Simulation summary

## ordered SnS0.5Se0.5, isolated sheet
SCAN results
electron affinity: 3.23 eV

## ordered Mo0.5W0.5Co2Ni in No. 65, biaxial ε_∥ = +2.4%, (010) plane
HSE12+SOC results
density of states within about 0.2 eV of the Fermi level: 0.330 states/eV per atom

## TlAu4Ca5 in No. 123
MS-B86bl results
density of states within about 0.2 eV of the Fermi level: 0.617 states/eV per atom

## Sn2ZnBeAs4 in No. 82
PET-MAD-S 1.6 (machine-learned potential) results
remark: without LO-TO splitting
highest zone-center phonon frequency: 498 cm-1

## MgPb4SeTe4 in No. 139, with the lattice vectors of Pb4CdSeTe4
DFT-r2SCAN results
median energy of the optical transitions: 2.551 eV

## LaLuO3 in Pnma, -3.6% biaxial strain in the (100) plane, other dimensions held
DFT-r2SCAN results
mean distance to the nearest neighbour: 2.190 Å
shortest distance from O to its first shell of neighbours: 2.157 Å
longest distance from O to its first shell of neighbours: 2.471 Å

## CoCr in No. 62
SOGGA11 results
volume: 11.4 Å³/atom

## In4NAsSb2 in No. 156
PET-OMat-S (machine-learned potential) results
formation energy: 0.13 eV/atom

## GaNaTe2 in No. 115, (001) biaxial strain, ε_∥ = +1%, ε_⊥ = 0
DFT (LDA) results
remark: doubtful: the gap is so narrow that the bands may be crossed or inverted
computed smallest direct gap: 0.192 eV

## AgAu3Al4O8 in Imm2
DFT (LDA) results
remark: doubtful
hole mass (harmonic mean over directions): 0.493 m_e

## Al6Ru2Mo in No. 69, biaxial ε_∥ = +0.5%, (001) plane
SevenNet-l3i5 (machine-learned potential) results
volume: 14.5 Å³/atom

## AgInSe2 (silver indium diselenide) in No. 166, -1% uniaxial deformation along [11-20]
DFT-r2SCAN results
volume: 22.5 Å³/atom
expt.: unstrained AgInSe2 (I-42d): volume 27.27 Å³/atom (diffraction)